orthorhombic ZnPt2La2 (space group Immm, no. 71) by PBEsol => energy of formation -0.91 eV per atom
L12 SnPt3 (space group Pm-3m, no. 221) by PBEsol => energy of formation -0.40 eV per atom [experiment: formation enthalpy = -200 kJ/mol (give or take 0.022, at 298 K, by direct calorimetry)]
orthorhombic SnSbSe (space group Pmn21, no. 31) by BEEF-vdW => energy of formation -0.09 eV per atom
Ti3NbGa2N2 (space group P3m1) by RPA@r2SCAN => energy of formation -1.11 eV per atom
monoclinic CuTi2 (space group P21/m, no. 11) by PET-MAD-S 1.6 (machine-learned potential) (remark: doubtful) => energy of formation -0.06 eV per atom [experiment: CuTi2 (I4/mmm): formation enthalpy = -24.6 kJ/mol, or -0.08499 eV/atom (calorimetry)]
CuAuMnGeSe4 (space group I-4) by PBEsol => energy of formation -0.16 eV per atom
rhombohedral Ag3Na3Sb2 (space group R-3m, no. 166) by PET-OMat-S+D3(BJ) (machine-learned potential) => energy of formation -0.23 eV per atom
tetragonal Zr2TaC3 (space group P4/nmm, no. 129) by MS-PBEl (remark: doubtful: it includes the strain energy of another functional's geometry) => energy of formation -0.80 eV per atom
tetragonal AgBaNaGeSe4 (space group I-4, no. 82) by HSE06 => energy of formation -1.05 eV per atom
cubic ZnCu2Zr (space group Fm-3m, no. 225) by PET-OMAD-S (machine-learned potential) => energy of formation -0.24 eV per atom
orthorhombic Sn2CrTiO8 (space group Immm, no. 71) by HSE06 (remark: doubtful: it includes the strain energy of another functional's geometry) => energy of formation -2.10 eV per atom
CaPdTe (space group I41md) by PET-OMAD-S (machine-learned potential) => energy of formation -1.03 eV per atom